First-principles data

PBEsol+D3(BJ) run on Al3As2Sb (space group P3m1, #156), +1.5% (10-10) biaxial strain finished: hole mass (harmonic mean over directions) = 0.206 m_e
PBEsol run on BiInSe3 (bismuth indium selenide), nanosheet, +0.75% in-plane biaxial strain (remark: doubtful) finished: electron affinity = 4.72 eV
PBEsol run on NaCrO2 (sodium chromium oxide) (space group C2/m, #12), ε_biax = +3% in the (001) plane, all other strains zero finished: mean distance to the nearest neighbour = 2.118 Å, shortest distance from Na to its first shell of neighbours = 2.388 Å, longest distance from Na to its first shell of neighbours = 2.398 Å
GFN1-xTB (tight binding) run on B4NPAs2 (space group R3m, #160) finished: shear modulus (Hill average) = 100.9 GPa, Young's modulus (Hill average) = 256.4 GPa, elastic constant C11 = 296.9 GPa, elastic constant C12 = 162.3 GPa, elastic constant C13 = 81.85 GPa, elastic constant C33 = 436.4 GPa
PET-OMAD-S (machine-learned potential) run on FePdAs2Se2 (space group P21), at 7.5 GPa finished: volume = 15.8 Å³ per atom
PBE run on AuIn3 intermetallic (space group P4_2/mnm, #136) (remark: doubtful: it includes the strain energy of another functional's geometry) finished: energy of formation = 0.01 eV per atom
PBE+U run on Ag2FeMn3O8 (silver iron manganese oxide) (space group Pmc2_1, #26) finished: energy of formation = -1.47 eV per atom
PBEsol run on Li2TaNbO6 (lithium tantalum niobium oxide) (space group R-3, #148), ε_biax = -4.5% in the (0001) plane, all other strains zero finished: energy relative to the unstrained cell = 49.22 meV/atom, mean in-plane stress, positive in tension = -17.43 GPa
PBEsol run on Bi3AlO6 (bismuth aluminum oxide) (space group Imm2, #44) finished: density = 8.673 g/cm³, mean distance to the nearest neighbour = 2.065 Å, lattice constant a = 3.329 Å, lattice constant b = 11.85 Å, lattice constant c = 7.281 Å, mean distance from the Bi site to its first shell of neighbours = 2.371 Å
r2SCAN+D3(BJ) run on Sb2Te3 (space group R-3m, #166), ε_biax = +2% in the (0001) plane, all other strains zero finished: energy relative to the unstrained cell = 7.412 meV/atom, mean in-plane stress, positive in tension = 1.777 GPa
PET-OMat-S (machine-learned potential) run on Fe2CTe (space group Pmc2_1, #26) finished: lowest optical phonon at the zone centre (negative if imaginary) = 61.94 cm⁻¹
PET-OMat-S+D3(BJ) (machine-learned potential) run on MgInSe2I (space group P2/m) (remark: without LO-TO splitting) finished: top optical phonon = 303 cm⁻¹
PW91 run on CeOTe, nanosheet finished: calculated band gap = 0.00 eV
PBE run on Cu5ZnO6 (copper zinc oxide) (space group Amm2, #38) (remark: doubtful: it includes the strain energy of another functional's geometry) finished: energy of formation = -0.55 eV per atom
PBEsol run on ordered Mg0.4Zn0.6O (space group Imm2, #44) finished: hole mass (harmonic mean over directions) = 1.195 m_e
SevenNet-l3i5 (machine-learned potential) run on Pd2Ni2GeSi (space group P-6, #174) finished: elastic constant C44 = 54.61 GPa
MACE-MPA-0 (machine-learned potential) run on Ag5In3Sb4 (silver indium antimonide) (space group Pmm2, #25), -0.8% (001) biaxial strain finished: volume = 24.3 Å³ per atom
PBEsol run on WAl intermetallic (space group C2/m, #12), in the unit cell of TiAl finished: density of states within about 0.2 eV of the Fermi level = 0.678 states/eV per atom
LDA run on LiMg2Sn (space group Cm) finished: lattice constant a = 10.88 Å, lattice constant b = 3.328 Å, lattice constant c = 5.139 Å, density = 3.510 g/cm³, mean distance to the nearest neighbour = 2.965 Å, β of the conventional cell = 117.5 °
PBEsol run on InGa6AlN8 (indium gallium aluminum nitride) (space group Cm, #8), +3% strain applied along the [100] axis finished: longest distance from Ga to its first shell of neighbours = 2.035 Å, mean transverse strain = -0.666 %
SCAN run on SnGeSe2 (space group Pmn21), +0.8% biaxial strain in the (010) plane finished: hole mass (harmonic mean over directions) = 0.238 m_e
PBEsol run on Ba4BiSb (barium bismuth antimonide) (space group I4mm, #107), -2% (001) biaxial strain (remark: doubtful) finished: density of states within about 0.2 eV of the Fermi level = 0.717 states/eV per atom
LDA run on TiTa2 (space group P-3m1) finished: density of states within about 0.2 eV of the Fermi level = 1.612 states/eV per atom
SCAN run on In3AsSb2 (space group I-4m2, #119) finished: energy of formation = -0.21 eV per atom
WC run on Li7ZrO6 (space group R3) (remark: doubtful: it includes the strain energy of another functional's geometry) finished: energy of formation = -2.11 eV per atom
PBEsol run on BiFeO3 (bismuth iron oxide) (space group C2/m, #12) (remark: not the ground state) finished: calculated band gap = 0.00 eV
PBEsol run on ordered Sb0.5P1.5Ga (space group Imm2, #44), P = 8 GPa finished: density = 5.787 g/cm³, mean distance to the nearest neighbour = 2.506 Å, mean distance from the Sb site to its 4 nearest neighbours = 2.577 Å
r2SCAN+D3(BJ) run on InS (indium sulfide) (space group P6_3/mmc, #194), wurtzite starting geometry finished: density of states within about 0.2 eV of the Fermi level = 0.465 states/eV per atom, mean Fermi velocity = 5.869 10⁵ m/s
HSE06@PBE run on BiSbSe2Te (space group R3m) (remark: doubtful: the gap is so narrow that the bands may be crossed or inverted) finished: calculated band gap = 0.03 eV [lab value: BiSbSe2Te (tetradymite solid solution, R-3m): band gap 0.3 eV (77 K, scanning tunneling spectroscopy)]
LDA run on NbOSe (space group Cmmm, #65) (remark: doubtful: it includes the strain energy of another functional's geometry) finished: energy of formation = -1.72 eV per atom
HSE06 run on wurtzite BeO finished: calculated band gap = 9.52 eV [lab value: band gap 10.59 eV (ground-state structure, not zinc-blende; at Γ)]
PBE+rVV10L run on FeMn3Zn4 (space group P4/mmm) finished: net moment = 1.31 μB per atom